ordered LiTa0.5Nb0.5O3 in R-3 / DFT (PBEsol) / orientationally averaged effective hole mass (harmonic average) 1.681 mₑ
HfZrN2 in P4/mmm, on the lattice of HfTiN2 / DFT (PBEsol) / D(E) averaged from about 0.2 eV below to about 0.2 eV above E_F 0.272 states/eV per atom / average Fermi velocity 11.06 10⁵ m/s
Zr6NbN7 in R-3m, biaxially strained by -1% in the (0001) plane / BLYP / D(E) averaged from about 0.4 eV below to about 0.4 eV above E_F 0.337 states/eV per atom
CaMgNb2P4 in P4/mmm, constrained to the CaMgTi2P4 lattice / DFT (PBE) / C44 47.59 GPa / isotropic Poisson ratio (VRH) 0.266 / longitudinal sound velocity v_l (polycrystalline) 6.651 km s⁻¹ / aggregate shear-wave velocity V_S 3.753 km s⁻¹ / θ_D^el 474.2 K
TiFe3O6 in R3, (0001)-plane biaxial strain: +2%, cell clamped out of plane / DFT-LDA / net spin moment 0.40 μ_B/atom
Rb6PbO5 in I4mm / MACE-MPA-0 (machine-learned potential) (remark: without LO-TO splitting) / highest-frequency Γ mode without LO–TO splitting 494 cm-1
FeCoP in Pnma / DFT (PBE) / ΔH_f -0.56 eV atom⁻¹
Tl6VNbO8 in Amm2, biaxially strained by +0.8% in the (001) plane / DFT (PBE) / cell length a 11.21 Å / unit-cell parameter b 8.511 Å / unit-cell parameter c 7.352 Å / density ρ 7.090 g/cm³ / mean NN distance 2.096 Å / minimum first-shell coordination distance d_min of Tl 2.484 Å
Pd3Cu3Sn2 in R-3m / WC / D(E) averaged from about 0.2 eV below to about 0.2 eV above E_F 0.357 states/eV per atom
paraelectric LiNbO3, biaxially strained by -2% in the (11-20) plane / DFT (PBE) / mean atomic volume 10.5 Å³/atom [expt.: unstrained LiNbO3 (R-3c): volume = 10.29 Å³/atom (diffraction)]
ordered W0.5Mo0.5S1.75Se0.25 in Pm, biaxially strained by -1% in the (001) plane / GFN1-xTB (tight binding) (remark: doubtful: it relaxed to a cell whose proportions differ from the given one's by over 8%) / orientationally averaged effective hole mass (harmonic average) 0.842 mₑ / strain energy per atom 2.295 meV atom⁻¹ / average in-plane stress (tensile positive) -2.151 GPa
Mo4S4SeTe3 in P3m1, +1% biaxial strain in the (0001) plane / rev-vdW-DF2 / relative change in the (0001) interplanar spacing -0.400 %
cubic RbPbI3 / PET-OMat-S (machine-learned potential) (remark: without LO-TO splitting) / highest-frequency Γ mode without LO–TO splitting 66 cm-1
CdZrNi2In in Cmmm, uniaxial strain ε = -1% along [001] / DFT (PBEsol) / maximum distance from Cd to its first-shell neighbors 2.719 Å
Sn2CO2, 2D sheet, ε_biax = +1.5% in plane / WC / calculated lowest direct band-gap energy E_dir 0.897 eV
CsTlOs4O12 in I-4m2 / DFT (PBEsol) / mean atomic volume 14.3 Å³/atom